{"compound": "LiCaPb", "space_group": "#187", "method": "r²SCAN", "E_form [eV/atom]": -0.60}
{"compound": "potassium metaplumbate", "space_group": "#36", "method": "r²SCAN", "E_form [eV/atom]": -1.37}
{"compound": "TiMnCoSi", "space_group": "F-43m", "method": "r²SCAN", "net magnetic moment μ [μB per atom]": 0.00}
{"compound": "LiBO2", "space_group": "Cmc21", "method": "HSE", "calculated bandgap energy [eV]": 6.99, "expt.": "LiBO2 (P21/c): optical gap = 7.56 eV (vacuum-UV transmission cutoff)"}
{"compound": "full-Heusler Rh2MnSb", "space_group": "Fm-3m", "method": "r²SCAN", "volume per atom [Å³/atom]": 15.5}
{"compound": "LiSr2TlGe2", "space_group": "#26", "method": "GGA-PBE", "E_form [eV/atom]": -0.46}
{"compound": "huntite-type neodymium iron borate", "method": "r2SCAN+U", "remark": "4f moments left out", "maximum local moment m_max [μ_B]": 4.03, "μ0M [T]": 0.00, "lowest energy among non-FM spin configurations, referenced to FM [meV per magnetic atom]": -20}
{"compound": "KBe2H5", "space_group": "#183", "method": "HSE", "volume per atom [Å³/atom]": 10.9}
{"compound": "TiCuGe", "space_group": "#62", "method": "GGA-PBE", "net magnetic moment μ [μB per atom]": 0.00}
{"compound": "YNi2Si", "space_group": "#62", "method": "r²SCAN", "net magnetic moment μ [μB per atom]": 0.00}
{"compound": "CoTiF6", "space_group": "#148", "method": "r²SCAN", "E_form [eV/atom]": -3.15}
{"compound": "Ca2Zr3O8", "space_group": "#4", "method": "r²SCAN", "calculated bandgap energy [eV]": 4.21}
{"compound": "UOsIrSi2", "space_group": "#129", "method": "r²SCAN", "maximum local moment m_max [μ_B]": 2.19, "μ0M [T]": 0.00, "magnitude of the spin polarization at the Fermi level [%]": 0.0, "lowest energy among non-FM spin configurations, referenced to FM [meV per magnetic atom]": -39}
{"compound": "β-manganous sulfide", "method": "r²SCAN", "net magnetic moment μ [μB per atom]": 0.00}
{"compound": "Bi2ScS4Br", "space_group": "#12", "method": "an optimally tuned hybrid (PBE-based)", "SR exact-exchange weight from optimal tuning [%]": 33.6, "Wannier function spread (tuning orbital) [Å²]": 2.18}
{"compound": "YFe3Ni2", "space_group": "#191", "method": "GGA-PBE", "volume per atom [Å³/atom]": 14.3}